Simulation summary

Crystal & Symmetry & Functional & Remark & G (polycrystalline average) [GPa] & E (polycrystalline average) [GPa] & Orientation-averaged Poisson's ratio & Elastic tensor component C$_{11}$ [GPa] & Elastic tensor component C$_{12}$ [GPa] & Elastic tensor component C$_{13}$ [GPa] & observed \\
\hline
α-calcium & - & r2SCAN & - & 8.99 & 23.1 & 0.283 & 22.5 & 15.3 & 15.3 & shear modulus 7.4 GPa (fcc), Young's modulus 19.6 GPa (α (fcc)), Poisson's ratio 0.31 (fcc, polycrystal, derived from measured elastic moduli), C11 22.8 GPa (single crystal), C12 18.22 GPa (inelastic neutron scattering) \\
scheelite-type hafnium germanate & - & MS2 & - & 102 & 268 & 0.318 & 451 & 188 & 151 & - \\
γ-cuprous bromide & - & HSE06+D3 & - & 10.5 & 29.4 & 0.402 & 57.7 & 46.5 & 46.5 & C11 43.5 GPa, C12 34.9 GPa \\
YNi$_2$B$_2$C (yttrium nickel borocarbide) & I4/mmm & r2SCANh & - & 80.1 & 212 & 0.322 & 307 & 144 & 152 & C11 279.4 GPa (77 K, ultrasonic phase method), C12 145 GPa (single crystal, 300 K, ultrasonic time of flight), C13 125 GPa (300 K, ultrasound) \\
wolframite-type indium niobate & - & vdW-DF2 & - & 58.1 & 154 & 0.327 & 218 & 117 & 121 & - \\
GdFe$_3$(BO$_3$)$_4$ (gadolinium iron borate) & R32 & r2SCAN & - & 57.8 & 157 & 0.356 & 335 & 190 & 111 & - \\
Ni3V2O8 & Cmce & HSE06+D3 & D3 may have made this false & 73.3 & 190 & 0.295 & 243 & 106 & 102 & - \\
AlC$_3$Ta$_4$ MAX phase & - & BLYP & - & 136 & 338 & 0.239 & 403 & 136 & 132 & shear modulus 132 GPa (β, 413 MAX phase), Young's modulus 324 GPa, Poisson's ratio 0.23 (β) \\